Experimentally, unstrained MgTiO3 (R-3) has a band gap of 3.7 eV (298 K). Within B3PW91, geikielite (MgTiO3) in R-3 (-3% strain applied along the [0001] axis) is found to have a theoretical E_gap of 5.6 eV. Within Stillinger-Weber (force field), ordered Cd0.25Hg0.75S0.5Te0.25Se0.25 in Imm2 (ordered, space group Imm2, 100% unlike pairs) is found to have a Hill-averaged shear modulus GH of 22.20 GPa, an E_VRH of 58.78 GPa, a max. Γ phonon freq. (computed cell) of 342.2 cm^-1, a configurational energy (Amm2 ordering taken as zero) of -13.12 meV per atom, a Poisson's ratio (Hill) of 0.324 and an isotropic aggregate VP of 3.405 km s⁻¹. Within DFT-LDA, C4H5BrN2O in P-1 (under 1 GPa) is found to have a theoretical E_gap of 3.6 eV. Within r2SCAN meta-GGA, VZn5Ag2 in I4/mmm is found to have a density of 8.333 g/cm3, a mean nearest-neighbour (NN) spacing of 2.684 Å, an a of 3.888 Å, a length of lattice vector c of 15.65 Å and a mean bond length between the Zn site and its 12 nearest neighbours of 2.748 Å. As measured, unstrained PtS2 (CdI2 type (C6), P-3m1) has a = 3.55, c = 5.03 Å. As measured, unstrained PtS2 (P-3m1) has a density of 7.83 g/cm³. 1T-PtS2 (+2% (10-10) biaxial strain) was studied in HSE06+D3, where its length of lattice vector c equals 5.223 Å, its density equals 7.532 g/cm3, its mean nearest-neighbour (NN) spacing equals 2.368 Å, its shortest S–neighbor distance in the first coordination shell equals 2.368 Å, its d_max from S to its first coordination shell equals 2.382 Å and its perpendicular strain ε⊥ along the (10-10) normal equals -0.833 %. ordered Mg0.5Cd0.5PbO2 in Pmm2 was studied in HSE06+D3 (remark: doubtful: it relaxed to a cell whose proportions differ from the given one's by over 8%), where its theoretical E_gap equals 2.2 eV. C14H18Br2At2N2 in P-1 (-1.5% uniaxial strain along [100]) was studied in DFT (PBEsol) (remark: doubtful: the cell isn't fully relaxed), where its reciprocal of the direction-averaged inverse hole effective mass equals 4.240 m0, its strain energy equals 0.181 meV per atom and its σ (uniaxial, tension positive) equals -0.133 GPa. La2Au6Si in P-3m1 was studied in HSE06 hybrid DFT, where its formation enthalpy equals -0.6 eV atom⁻¹. In the lab, unstrained Na2H11PO8 (Pmn21) shows a volume of 9.72 Å³/atom (diffraction). Na2H11PO8 in Pmn21 (+3% strain applied along the [100] axis) was studied in PET-OMat-S+D3(BJ) (machine-learned potential), where its V/N equals 10 Å^3/atom. Within DFT (PBEsol), Ba2GaTaO6 in Fm-3m is found to have a V/N of 13 Å^3/atom. Within DFT (PBEsol), BiGaCl6 in R-3 (remark: doubtful) is found to have a reciprocal of the direction-averaged inverse hole effective mass of 1.354 m0. Within B3PW91, stillwellite-type PbBPO5 is found to have a theoretical Eg (direct) of 6.509 eV and a median optical transition energy E_med of 12.04 eV. MnFe4Ni3 in Pmm2 was studied in AM05 (remark: doubtful), where its magnetization M equals 1.0 Bohr magnetons per atom. Measurements on GaSbO4 (tetragonal, P42/mnm) find a density of 6.54 g/cm³ (powder, experimental density). Within DFT (PBEsol), GaSbO4 in P1 is found to have a density of 5.607 g/cm3, a mean nearest-neighbour (NN) spacing of 1.905 Å, an a of 6.481 Å, a unit cell dimension b of 7.639 Å, a length of lattice vector c of 7.647 Å and a d_avg (Sb site to first-shell neighbours) of 1.995 Å. SrAg2SnS3Se in P21 was studied in HSE06 hybrid DFT, where its theoretical E_gap equals 1.1 eV. Within PBEsol+DMFT, LaLuCu2O5 in Cm (+2.4% strain applied along the [010] axis) is found to have a largest screened d-shell local moment in the paramagnetic phase of 0.382 Bohr magnetons, a largest instantaneous d-shell magnetic moment of 0.910 Bohr magnetons and a quasiparticle mass enhancement factor m*/mb of 1.833.